DFT results

Within HISS, bct In (biaxial ε_∥ = -1.5%, (100) plane) is found to have a calculated E_gap of 0.00 eV. Experiment gives unstrained In (I4/mmm) a band gap of 0 eV (a metal, no gap).
SrZn₅ (P6/mmm, no. 191) was studied in SOGGA11, where its calculated E_gap equals 0.00 eV.
Within HLE17, HfGeO₄ (I4₁/a, no. 88) is found to have a calculated E_gap of 4.62 eV.
Nb₃Ta₂Mo₂ (R3̄m, no. 166) (lattice fixed to that of Nb₃W₂Mo₂) was studied in DFT (r2SCAN), where its calculated E_gap equals 0.00 eV.
Within GW (G0W0 from PBE), Cd₆S₅Te (Cm, no. 8) is found to have a calculated E_gap of 1.08 eV.
W₄GaGeC₂ (P6̄m2, no. 187) was studied in rSCAN, where its calculated E_gap equals 0.00 eV.
ordered ZrSi₀.₅Ge₀.₅ (Pmn2₁, no. 31) was studied in HSE03, where its calculated E_gap equals 0.00 eV.
Within DFT (PBEsol), BaAuIn3 (I4mm) is found to have a calculated E_gap of 0.00 eV.
Within rev-vdW-DF2, 2H-MoTe₂ (P6₃/mmc, no. 194) (+2% strain applied along the [112̄0] axis) is found to have a calculated E_gap of 0.61 eV. Measurements on unstrained MoTe2 (P63/mmc) find a band gap of 1.0 eV (indirect, bulk).
Within hybrid DFT (HSE06), Hf₂Zr₂CN₃ (Pmm2, no. 25) is found to have a calculated E_gap of 0.00 eV.
CdLa₃O (Pm3̄m, no. 221) (+1% strain applied along the [110] axis) was studied in OFR2, where its calculated E_gap equals 0.00 eV.
Within hybrid DFT (HSE06), LiAlSe₂ (I4̄2d, no. 122) (lattice fixed to that of LiAlS₂) is found to have a calculated E_gap of 3.47 eV. Experiment gives unstrained LiAlSe2 (Pna21) a band gap of 3.6 eV (powder, optical band gap).